DFT results

When hexagonal Hf3V2Pt3C in P6_3/mcm is calculated with r2SCAN, the magnetic moment is 0.00 μB/atom.

We ran r2SCAN+rVV10 on trigonal calcium chloride in P-3m1 and found that its formation energy is -2.77 eV/atom. Measurements on CaCl2 (Pnnm) find a formation enthalpy of -795.4 kJ/mol (quoted from a thermochemical compilation).

We ran r2SCAN on monoclinic Fe2SbO6 in C2/m and found that its volume is 11.5 Å³/atom.

When MoTcBr7 in Amm2 is calculated with r2SCAN+rVV10, the density is 4.51 g/cm³ and the cohesive energy is 3.15 eV/atom.